Calculated properties

[HSE] Ruddlesden-Popper Sr2TiO4 in No. 139, at 10 GPa: computed energy gap = 3.57 eV [expt.: Sr2TiO4 (I4/mmm) at ambient pressure: band gap 3.5 eV (powder, UV-Vis against BaSO4)]
[GGA-PBE] CuSnO2, two-dimensional crystal: ΔH_f = -0.80 eV atom⁻¹
[GGA-PBEsol] cubic Mn3Pt in No. 221 (remark: not the ground state; doubtful): V/N = 11.7 Å³/atom [expt.: volume 14.08 Å³/atom (diffraction)]
[GGA-PBEsol] tetragonal Ni2CuZn3 in No. 123, +1% biaxial strain parallel to (110): computed energy gap = 0.00 eV
[SevenNet-l3i5 (machine-learned potential)] monoclinic MnCoB8 in No. 10, -1.5% biaxial strain parallel to (001): V/N = 7.1 Å³/atom
[GGA-PBE] hexagonal Ta2NbN3 in No. 189: N(E_F) = 0.121 states/eV per atom
[RPBE] cubic HfSc3N4 in No. 221, ε_[001] = -1.5%, uniaxial: computed energy gap = 0.00 eV
[GGA-PBE] orthorhombic WV3O8 in No. 47: a-axis lattice constant = 2.865 Å, lattice constant b = 6.574 Å, c lattice constant = 6.665 Å, ρ_calc = 6.146 g/cc, mean NN distance = 1.945 Å, minimum distance from W to its nearest neighbors = 1.926 Å
[PBE+D3] trigonal In2NAs in No. 156, (0001) in-plane biaxial strain of +1%, no out-of-plane cell relaxation: computed energy gap = 0.00 eV
[GGA-PBEsol] NbMoO5 in Amm2, -1% biaxial strain in the (010) plane: distance from O to its farthest first-shell neighbor = 2.066 Å, out-of-plane strain normal to (010) = 0.595 %
[PBE+SOC] cubic NbN in No. 225, with the lattice vectors of ZrN: electronic DOS in a window of about ±0.2 eV centered on the Fermi energy = 0.536 states/eV per atom
[GGA-PBE] trigonal ordered WS1.5Se0.5 in No. 156, uniaxial strain ∥ [11-20]: +3%, transverse dimensions constant: average electron effective mass = 0.42 m_0
[r²SCAN] monoclinic ordered ZnS0.6Se0.4 in No. 8: orientationally averaged effective hole mass (harmonic average) = 0.395 m_0
[CHGNet 0.3.0 (machine-learned potential)] rocksalt YSb: VRH shear modulus G = 10.94 GPa, polycrystalline Young's modulus (Hill) = 30.70 GPa, elastic modulus C11 = 82.12 GPa, elastic modulus C12 = 38.25 GPa, elastic modulus C44 = 6.59 GPa, ν_VRH = 0.403
[GGA-PBEsol] fluorite-type MgF2 in Fm-3m: V/N = 10.0 Å³/atom [expt.: MgF2 (P42/mnm): volume 10.73 Å³/atom (diffraction)]
[r²SCAN] trigonal Na2AgI3 in No. 164: ΔH_f = -1.19 eV atom⁻¹
[GGA-PBE] stannite Cu2MnSnS4, ε_[100] = -0.75%, uniaxial (remark: doubtful): uniaxial stress (tension positive) = -0.124 GPa
[GGA-PBEsol] MgGeO2 in P4/nmm (remark: doubtful): orientationally averaged effective hole mass (harmonic average) = 1.293 m_0
[MACE-MPA-0 (machine-learned potential)] KAu3O2 in P-3m1 (remark: doubtful: it relaxed to a cell whose proportions differ from the given one's by over 8%): V/N = 25.9 Å³/atom
[r²SCAN] monoclinic ordered Zr0.4Ti0.6N in No. 12: ΔH_f = -1.93 eV atom⁻¹
[GFN1-xTB (tight binding)] trigonal InGa5P5As in No. 156, ε_[0001] = +2%, uniaxial: total energy per atom referenced to zero strain = 3.344 meV/atom, uniaxial stress (tension positive) = 2.316 GPa
[GGA-PBE] tetragonal ordered CsI0.5Br0.5 in No. 123 (remark: without LO-TO splitting): maximum zone-center phonon frequency (no LO-TO splitting) = 72 cm⁻¹
[LDA] monoclinic ordered Ge1.5Si1.5N4 in No. 6 (remark: doubtful): average electron effective mass = 0.47 m_0
[PBE+D3(BJ)] alpha-SnO in P4/nmm (remark: without LO-TO splitting): maximum zone-center phonon frequency (no LO-TO splitting) = 451 cm⁻¹